Crystal  Space group  Case  Functional  Atomic volume [Å^3/atom]  measured
Lu2NiIn2Sn4  Cmmm, no. 65  -  r2SCAN  23  -
ZnInAlTe4  I-4, no. 82  -  r2SCAN+rVV10  32  -
Na2CuP  Cmcm, no. 63  -  r2SCAN+rVV10  19  volume 20.05 Å³/atom (diffraction)
Mg16Hf7TcO32  C2/m  -  HSEsol  12  -
ZnGa2GeN4  Pmn21  -  HSE06  11  -
NaIrBi  P4/nmm, no. 129  -  r2SCAN  23  -
NaAsF6  Fm-3m, no. 225  -  r2SCAN+rVV10  16  -
Zr6AuBi2  P-62m, no. 189  -  r2SCAN  23  -
Li3GdSb2  P-3m1, no. 164  -  r2SCAN  22  -
YAlO3 perovskite  -  -  r2SCAN0  10  YAlO3 (P63/mmc): volume 12.34 Å³/atom (diffraction)
Sc3InS6  R3, no. 146  -  r2SCAN+rVV10  21  -
V5Ga2C3  R-3m, no. 166  -  LDA  11  -
Sr7PbBi2O2  I4/mmm, no. 139  no spin  r2SCAN  30  -
Zr2Ge  P-62m  -  r2SCAN  20  -
Ca3Ni4Mn(SO4)8  C2/m, no. 12  -  r2SCAN+U  12  -
Nb2W3Mo4  I4/mmm, no. 139  -  r2SCAN  16  -